Simulation summary

DFT-r2SCAN gives Cu2Co2PtNi [P4/mmm, no. 123] a formation energy of 0.06 eV per atom.

DFT-PBEsol gives Mg3BN3 [P4/mmm] a volume of 10.7 Å³ per atom. Measurements on Mg3BN3 (P63/mmc) find a volume of 12.46 Å³/atom (diffraction).

DFT-HSE06 predicts that CsRb2KH4 [P4/mmm] (-3% biaxial strain in the (001) plane) has a calculated smallest direct gap of 3.156 eV, an energy relative to the unstrained cell of 4.968 meV/atom and a mean in-plane stress, positive in tension of -1.021 GPa.

DFT-PBEsol gives Mg2HgZn2Se5 [I-4m2] (at 2 GPa) a volume of 24.2 Å³ per atom.

SG4 predicts that TiAl5Mo3Ni3 [Cmm2, no. 35] has a density of states within about 0.4 eV of the Fermi level of 0.665 states/eV per atom.

DFT-r2SCAN predicts that MgCdSn2P4 [I-4, no. 82] has an elastic constant C13 of 51.75 GPa, an elastic constant C33 of 88.33 GPa, an elastic constant C44 of 42.26 GPa, a Poisson's ratio (Hill average) of 0.294, a longitudinal speed of sound in a polycrystal of 5.066 km/s and a transverse speed of sound in a polycrystal of 2.736 km/s.

DFT-PBEsol gives ZnTaN2 [I4_1/amd, no. 141] a density of states within about 0.2 eV of the Fermi level of 0.229 states/eV per atom, a shear modulus (Hill average) of 126.6 GPa, a Young's modulus (Hill average) of 328.4 GPa, an elastic constant C11 of 543.7 GPa, an elastic constant C12 of 225.1 GPa and an elastic constant C13 of 139.1 GPa.

DFT-PBEsol gives CdGa4P4Se [R3m, no. 160] (remark: without LO-TO splitting) a highest zone-center phonon of 367 cm⁻¹.